With rVV10, we obtain for C8H6Te2 [P21/c] (remark: without LO-TO splitting) a highest zone-center phonon of 3134 cm⁻¹.
With PBEsol, we obtain for intermetallic Mn5Pt [C2/m] (remark: doubtful; without LO-TO splitting) a highest zone-center phonon of 281 cm⁻¹.
With PBEsol, we obtain for cubic TiLaO3 (remark: without LO-TO splitting) a highest zone-center phonon of 642 cm⁻¹. Measurements on TiLaO3 (Pnma) find a highest zone-centre phonon of 655 cm⁻¹ (300 K, polarized micro-Raman).
With Stillinger-Weber (force field), we obtain for Cd5HgSe4Te2 [P3m1] (remark: without LO-TO splitting) a highest zone-center phonon of 247 cm⁻¹.
Calculations on intermetallic Au2PdIn [I4/mmm] with HSE06 (remark: without LO-TO splitting) yield a highest zone-center phonon of 142 cm⁻¹.
Calculations on intermetallic CuIrNi2Al4 [Pmm2] with MACE-MPA-0 (machine-learned potential) (remark: without LO-TO splitting) yield a highest zone-center phonon of 353 cm⁻¹.
With HSE06, we obtain for intermetallic AuCuGaAl [F-43m] (remark: without LO-TO splitting) a highest zone-center phonon of 196 cm⁻¹.
With PBEsol, we obtain for LiBi4Nb3O14 (lithium bismuth niobium oxide) [C2/c] (remark: without LO-TO splitting) a highest zone-center phonon of 832 cm⁻¹.
With PET-OMat-S (machine-learned potential), we obtain for AuAgGe4P4 [P2/c] (remark: without LO-TO splitting) a highest zone-center phonon of 419 cm⁻¹.
Calculations on Ti2InTe4 (titanium indium telluride) [P2/m] with MACE-MPA-0 (machine-learned potential) (remark: without LO-TO splitting) yield a highest zone-center phonon of 249 cm⁻¹.
Calculations on Mg2SnSiN4 [I-4] (-1.5% biaxial strain in the (001) plane) with r2SCAN (remark: without LO-TO splitting) yield a highest zone-center phonon of 795 cm⁻¹.
Calculations on BaPbHgO2I2 [Cm] with PBEsol (remark: without LO-TO splitting) yield a highest zone-center phonon of 532 cm⁻¹.
Calculations on intermetallic Ir2Tl5 [C2/c] with PET-OMat-S (machine-learned potential) (remark: without LO-TO splitting) yield a highest zone-center phonon of 143 cm⁻¹.
With PET-OMat-S (machine-learned potential), we obtain for Li4CoN2 (lithium cobalt nitride) [Immm] (remark: without LO-TO splitting) a highest zone-center phonon of 791 cm⁻¹.
With PBEsol, we obtain for InAl3N4 [Pm] (+3% biaxial strain in the (001) plane, other dimensions held) (remark: without LO-TO splitting) a highest zone-center phonon of 714 cm⁻¹.
With MACE-MPA-0 (machine-learned potential), we obtain for intermetallic Hf3Ti3Ir2 [R32] (remark: doubtful: it relaxed to a cell whose proportions differ from the given one's by over 8%; without LO-TO splitting) a highest zone-center phonon of 227 cm⁻¹.